Computed values

At the DFT-PBEsol level, the (001) surface of SrAg2Te2 in C2/c (6.8 Å film) shows an electron affinity χ of 3.84 eV.
At the DFT-HSE06 level, neutral antisite tin on the silver sublattice in MgAg2Sn in P4/mmm (32-atom cell, from the pure elements) (remark: doubtful: it includes the strain energy of another functional's geometry) shows a formation energy E_f of 0.82 eV.
According to DFT (LDA), Ta2WSe4Te2 in P3m1 (remark: doubtful: the cell's symmetry or starting geometry may have kept it from a lower structure) has a density of states within about 0.4 eV of the Fermi energy of 0.605 states/eV per atom.
According to OFR2, Cd4SnSe5 in C2/m has a density of states within about 0.4 eV of the Fermi energy of 0.111 states/eV per atom.
According to HISS, LaRu in P6_3/mmc has a density of states within about 0.2 eV of the Fermi energy of 0.320 states/eV per atom and a ⟨v_F⟩ of 9.043 10⁵ m/s.
At the DFT-r2SCAN level, a gold substitutional on cobalt in Sc2Ru3Co in R-3m (1 in 4) shows a density of states within about 0.4 eV of the Fermi energy of 0.854 states/eV per atom, a spin polarisation in the vicinity of the Fermi level of -16.54 %, a total spin magnetic moment of the cell of 2.3 Bohr magnetons and a maximum atom-resolved spin moment of 1.470 Bohr magnetons.
At the DFT (LDA) level, LiLuTe2(11-20) in R-3m (10.5 Å film) (remark: doubtful: it includes the strain energy of another functional's geometry) shows a surface formation energy of 0.75 J m-2.
At the DFT (LDA) level, a neutral gallium-site vacancy (site 2 of 2) in ordered In0.5Ga0.5Se in P3m1 (32-atom cell, from the pure elements) (remark: doubtful: it includes the strain energy of another functional's geometry) shows a formation energy E_f of 2.24 eV.
According to PET-OMat-S (machine-learned potential), an aluminum substitutional on zinc in Mg2ZnO3 in P4_2/mmc (1 in 8) has a substitution energy of -3.12 eV.
According to DFT-r2SCAN, a hafnium substitutional on niobium (site 1 of 5) in Nb5V3C3N5 in P3m1 (5% Hf) has an a-axis lattice constant of 2.927 Å, a cell length c of 22.23 Å, an avg. dopant–NN distance (6 neighbors) of 2.254 Å and a relative change in volume per atom of 0.351 %.
According to DFT-r2SCAN, ZrPtIn2 in P4/mmm has a V/N of 19.8 Å3/atom.
At the DFT-PBEsol level, rock-salt CeSb(110) (6.6 Å film) shows a density of states within about 0.2 eV of the Fermi energy of 4.474 states/eV per atom, a spin polarisation in the vicinity of the Fermi level of 87.99 % and a maximum atom-resolved spin moment of 1.000 Bohr magnetons.
At the r²SCAN+SOC level, PdAu3 in P6_3/mmc (remark: doubtful: it includes the strain energy of another functional's geometry) shows a formation enthalpy of -0.09 eV atom⁻¹. When PdAu3 (alloy, Fm-3m) is measured, the formation enthalpy is -32 kJ/mol (298 K, direct reaction calorimetry).
According to DFT-HSE06, K2NaNbO4(100) in I-4 (14.3 Å film) (remark: doubtful: it includes the strain energy of another functional's geometry) has a surface formation energy of 0.42 J m-2.
At the DFT-HSE06 level, rhombohedral BaBiO3 shows an a-axis lattice constant of 6.175 Å and a cell length c of 14.93 Å. When it is measured, a = 6.173, c = 15.015 Å (diffraction).
At the DFT-HSE06 level, In substituting for Ag in BaAg2 in Cmmm (1 in 16) shows a density of states within about 0.4 eV of the Fermi energy of 0.433 states/eV per atom.
At the HISS level, Ga5NAs4(100) in Imm2 (3.8 Å film) (remark: doubtful: this k-mesh is coarse for a metal) shows an electron affinity χ of 3.41 eV.
At the G0W0+BSE level, ZrW2O8 in C2/m shows a binding energy of the lowest zero-momentum exciton of 0.784 eV, an energy of the lowest optically active exciton of 4.305 eV, a reflectance at 589 nm of 11.78 % and an optical constant n at 589 nm of 2.045.
According to r²SCAN+SOC, an antimony substitutional on titanium in Ti2InN in P6_3/mmc (1 in 16) has a density of states within about 0.4 eV of the Fermi energy of 0.531 states/eV per atom.
At the DFT-PBEsol level, K4Cu2AsSb in Amm2 shows a V/N of 29.5 Å3/atom.
At the DFT-PBEsol level, the (001) surface of Ir2NiGe4 in C2/m (11.1 Å film) shows a workfunction of 4.77 eV.
According to DFT-PBEsol, TaCo5(100) in Cmmm (5.3 Å film) has a theoretical E_gap of 0.00 eV.
At the r²SCAN+SOC level, Si substituting for Al (13-fold site) in Rh2CuAl8 in C2/m (1 in 24) shows a density of states within about 0.4 eV of the Fermi energy of 0.250 states/eV per atom.
At the DFT (LDA) level, Ti3FeIr2 in P4/mmm shows a theoretical E_gap of 0.00 eV.
According to DFT-PBEsol, the (11-20) surface of MgZn3Se3Te in R3m (8.2 Å film) has an electron affinity χ of 3.66 eV.
According to DFT-HSE06, BaSr3Hf2Se8 in Pm has a crystallographic density D_x of 5.205 g/cc, a mean nearest-neighbour distance of 2.672 Å, an a-axis lattice constant of 7.332 Å, a cell length b of 7.286 Å, a cell length c of 8.733 Å and a conventional unit cell angle β of 108.2 °.
According to DFT (LDA), a neutral nitrogen-site vacancy in In5N2PAs2 in Imm2 (30-atom cell) has a density of states within about 0.4 eV of the Fermi energy of 0.165 states/eV per atom.
At the DD-r²SCANH level, the neutral phosphorus self-interstitial in CsCaP in P4/nmm (48-atom cell) shows a theoretical energy of the lowest unoccupied state relative to the highest occupied state of 1.360 eV, a total spin magnetic moment of the cell of 1 Bohr magnetons and a maximum atom-resolved spin moment of 0.212 Bohr magnetons.
At the DFT-r2SCAN level, SrPd5Bi2 in Immm shows an a-axis lattice constant of 4.239 Å, a cell length b of 7.031 Å, a cell length c of 11.49 Å, a crystallographic density D_x of 10.06 g/cc, a mean nearest-neighbour distance of 2.777 Å and a minimum interatomic distance of 2.695 Å.
According to DFT-PBEsol, a magnesium substitutional on zinc (site 1 of 4) in Cd3Zn4O7 in Cm (1 in 12) has a substitution energy of -2.38 eV.
At the TM level, orthorhombic perovskite SrNbO3 shows a density of states within about 0.4 eV of the Fermi energy of 0.279 states/eV per atom.
At the PET-OMat-S (machine-learned potential) level, Fe4As4Te3Se in P1 shows a B_0 of 126 GPa.